Li<sub>2</sub>RuTaO<sub>6</sub> (Pc) / r²SCAN / density: 6.45 g/cm3 / E<sub>compound</sub> − E<sub>competing</sub> phases: 15 meV per atom / cohesive energy E<sub>c</sub>: 5.64 eV per atom
MgMn(CO<sub>3</sub>)<sub>2</sub> (P2/c) / r2SCAN+U / cell volume per atom: 9.8 Å³/atom
Rb<sub>5</sub>TlO<sub>4</sub> (Pmmn) / r²SCAN / computed energy gap: 1.61 eV
perovskite RbMnF<sub>3</sub> (Pm-3m), start: HSE06 / DFT (HSE06) / bandgap of the HSE06 calculation used as input to G0W0: 5.45 eV
C15 HfCo<sub>2</sub> / r²SCAN / incompressibility: 184 GPa; vs measured: bulk modulus 167 GPa
Sr<sub>2</sub>PCl (I4<sub>1</sub>/amd) / evGW0 / computed energy gap: 2.59 eV
FeI2 (Pnnm) / r²SCAN / net magnetization: 0.00 μB/atom
FeIrCl<sub>6</sub> (Fdd2) / r2SCAN+U+rVV10 / largest site-resolved magnetic moment: 4.03 μB / magnetization: 0.00 T / E(lowest non-FM order) − E(FM): -1.5 meV per magnetic atom
BaCr<sub>2</sub>O<sub>4</sub> (P2<sub>1</sub>/m) / r2SCAN+U / cell volume per atom: 13.5 Å³/atom; vs measured: BaCr2O4 (Pmmn): volume 13.37 Å³/atom (diffraction)
Ba<sub>2</sub>AgFeO<sub>5</sub> (P4/mmm) / r²SCAN / density: 6.69 g/cm3 / cohesive energy E<sub>c</sub>: 4.80 eV per atom / D(E<sub>F</sub>): 0.124 per eV per atom
YNbN2I2 (C2/m) / r2SCAN+rVV10 / heat of formation: -1.42 eV per atom
Li<sub>5</sub>Ga<sub>2</sub> (R-3m) / r²SCAN / heat of formation: -0.28 eV per atom
CaMnFeGe<sub>2</sub> (I-4m2) / r²SCAN / heat of formation: -0.38 eV per atom
Sr<sub>3</sub>I<sub>2</sub>Cl<sub>4</sub> (P-3m1) / r2SCAN+rVV10 / computed E<sub>g</sub> (direct): 4.78 eV
Tl<sub>2</sub>NiF<sub>4</sub> (I4/mmm) / r2SCAN+U / cell volume per atom: 16.5 Å³/atom
Hf<sub>3</sub>Fe<sub>4</sub>Ge<sub>4</sub> (Immm) / r²SCAN / cell volume per atom: 15.4 Å³/atom
LaRhBi (Pnma) / r²SCAN / net magnetization: 0.00 μB/atom
FeBr<sub>2</sub> (Pnnm) / r2SCAN+U+rVV10 / heat of formation: -0.79 eV per atom; vs measured: FeBr2 (P-3m1): formation enthalpy -60.02 kcal/mol, or -0.8676 eV/atom (298 K)
Ba<sub>4</sub>PbBr<sub>10</sub> (Immm) / r2SCAN+rVV10 / net magnetization: 0.00 μB/atom
Be<sub>2</sub>B<sub>3</sub> (R-3m) / PBE / shear modulus G: 174 GPa / E-modulus: 398 GPa
CrO<sub>3</sub> (P-1) / HSE06 / computed E<sub>g</sub> (direct): 2.22 eV; vs measured: CrO3 (Ama2): optical gap 2.0 eV
GdCoC (P4<sub>2</sub>/mmc) / r²SCAN / heat of formation: -0.29 eV per atom
KNaO (P6<sub>3</sub>/mmc) / r²SCAN / net magnetization: 0.00 μB/atom
AlCrO<sub>3</sub> (R32) / a test of r2SCAN+U's magnetic order (no splitting calculated) / mean AM spin splitting at the HSE06 level: 0.000 eV